Compound & Symmetry & Case & Functional & Remark & Result & observed \\
\hline
Fe3PtPdNi7 intermetallic & Fmmm, No. 69 & Fmmm site ordering, fraction of unlike pairs = 80% & EAM (force field) & - & cell volume per atom 11.6 Å3/atom & - \\
EuMg2La intermetallic & Fm-3m, No. 225 & - & PET-OMat-S (machine-learned potential) & - & cell volume per atom 31.8 Å3/atom & - \\
V6CrRu intermetallic & P4/mmm, No. 123 & - & MS-PBEl & doubtful: it includes the strain energy of another functional's geometry & enthalpy of formation -0.18 eV atom⁻¹ & - \\
TiMoCo intermetallic & P3m1, No. 156 & in the unit cell of WMoCo & r2SCAN & - & magnetic moment per atom 0.70 Bohr magnetons per atom & - \\
TiNiSn intermetallic & F-43m, No. 216 & in the unit cell of ZrNiSn & BLYP & - & magnetic moment per atom 0.00 Bohr magnetons per atom & - \\
silver iodide (AgI3) & R-3m, No. 166 & pressure: 6 GPa & PBEsol & - & cell volume per atom 30.8 Å3/atom & - \\
ordered ScCuGe0.5Si0.5Sb & P-4m2, No. 115 & - & HSE06 & - & second-order elastic constant C33 97.17 GPa; second-order elastic constant C44 52.49 GPa; Poisson's ratio (Voigt–Reuss–Hill average) 0.286; polycrystalline longitudinal sound velocity 4.720 km/s; transverse wave speed cT in a polycrystalline solid 2.583 km/s; Debye temperature ΘD from the average sound velocity 324.9 K & - \\
Ta2Co intermetallic & I4/mcm, No. 140 & uniaxial [110] strain of -1.5% & PBEsol & - & cell volume per atom 15.0 Å3/atom & unstrained Ta2Co (I4/mcm): volume 15.49 Å³/atom (diffraction) \\
Ti5Co2 intermetallic & C2/c, No. 15 & - & PBEsol & - & minimum optical phonon frequency ω_min at the Γ point (imaginary modes negative) 47.93 1/cm & - \\
CuAl2S3I & Cm & +3% uniaxial strain along [100] & HSE03 & - & calculated minimum vertical band gap 2.631 eV & - \\
H4MnP3NS6 & R3 & - & PBEsol & - & cell volume per atom 16.3 Å3/atom & - \\
SmCoSn & P4/nmm & - & PBEsol & - & cell volume per atom 22.0 Å3/atom & - \\
PbTa7O9 & P4/mmm & - & r2SCAN & - & B0 236 GPa & - \\
ordered Hf0.8Zr0.2Co & P4/mmm, No. 123 & - & optB88-vdW & doubtful & average DOS within approximately ±0.2 eV of the Fermi level 1.073 states/eV per atom; spin polarisation in the vicinity of the Fermi level -13.64 % & - \\
InB6N4As3 & Imm2, No. 44 & - & PET-OMat-S (machine-learned potential) & - & Debye temperature ΘD from the average sound velocity 690.6 K & - \\
PtMn7 intermetallic & P-6m2, No. 187 & - & PBEsol & - & theoretical density 11.02 g cm⁻³; ⟨dNN⟩ 2.432 Å; unit-cell edge length a 5.030 Å; length of lattice vector c 3.987 Å; mean Mn-site bond distance (CN = 12) 2.488 Å & - \\
epsilon-InSe & P-6m2 & - & rVV10 & - & B0 28 GPa & InSe (3-layer polytype, R3m): bulk modulus 35 GPa (ultrasonic measurement) \\
calcium indium oxide (Ca6In2O) & Fm-3m, No. 225 & (110) in-plane biaxial strain of +2% & PBEsol+D3(BJ) & - & average DOS within approximately ±0.2 eV of the Fermi level 1.051 states/eV per atom & - \\
HfZr2Ti2O10 & R3m & at 5 GPa & mBEEF & - & calculated minimum vertical band gap 2.328 eV & - \\
WPt4S7Se3 & P3m1 & - & r²SCAN+rVV10 & - & enthalpy of formation -0.46 eV atom⁻¹ & - \\
iron chloride (FeCl2) & P21, No. 4 & - & rVV10 & not the ground state & mean Fe-site bond distance (CN = 4) 2.474 Å & - \\
ordered In1.5Al0.5NAs & Pm, No. 6 & in the unit cell of Ga3AlN2As2 & HSE06 & - & calculated band-gap energy 0.00 eV & - \\
SrRhO6Cl & P312 & - & PBEsol & doubtful & electron effective mass m* 2.01 m_e & - \\
bismuth sulfide (BiS) & P-3m1, No. 164 & under +2.4% shear between [1-100] and [0001] & r²SCAN+D3(BJ) & doubtful & average DOS within approximately ±0.4 eV of the Fermi level 0.135 states/eV per atom & - \\
InGaP2 & P3m1 & +1.5% biaxial strain in the (0001) plane & r2SCAN & - & cell volume per atom 23.5 Å3/atom & - \\
Mg4Zn3O7 & R-3m & - & rigid-ion Morse (force field) & - & cell volume per atom 9.3 Å3/atom & - \\
bismuth nickel oxide (BiNiO3) & Pm-3m, No. 221 & - & PBEsol & - & enthalpy of formation -0.97 eV atom⁻¹ & - \\
CsKTeF6 & P312, No. 149 & - & AK13 & doubtful & directional harmonic mean hole mass ⟨1/mh*⟩⁻¹ 7.987 m_e & - \\
CoNi3Si8 & Cmmm & +2.25% biaxial strain in the (010) plane, other dimensions held & vdW-DF & - & average DOS within approximately ±0.4 eV of the Fermi level 0.282 states/eV per atom; strain energy Es 11.26 meV per atom; average in-plane normal stress (+ tensile, − compressive) 5.252 GPa & - \\
titanium iron germanide (TiFe2Ge) & Fm-3m, No. 225 & in the unit cell of HfFe2Ge & r²SCAN+SOC & doubtful: the run may have ended in a false, metastable or unconverged electronic or spin state & magnetic moment per atom 0.80 Bohr magnetons per atom & - \\
Ba3SrPb2O6 & P-3m1 & - & r2SCAN & doubtful & directional harmonic mean hole mass ⟨1/mh*⟩⁻¹ 7.062 m_e & - \\
NbAg4 intermetallic & R-3m, No. 166 & - & PET-OMat-S (machine-learned potential) & - & Voigt–Reuss–Hill shear modulus 20.45 GPa; Hill-averaged Young's modulus 57.38 GPa; second-order elastic constant C11 133.4 GPa; second-order elastic constant C12 99.33 GPa; second-order elastic constant C13 67.35 GPa; second-order elastic constant C33 153.8 GPa & - \\